DFT results

Li₂CdSn (F4̄3m); HSE06 hybrid DFT (remark: without LO-TO splitting); highest zone-center phonon frequency: 283 cm⁻¹
TaAs (I4₁md), under +4.5% shear between [001] and [110]; vdW-DF2 (remark: without LO-TO splitting); highest zone-center phonon frequency: 236 cm⁻¹ [observed: unstrained TaAs (non-centrosymmetric body-centred tetragonal, I41md): highest zone-centre phonon = 260.9 cm⁻¹ (single crystal, 300 K, polarized Raman scattering)]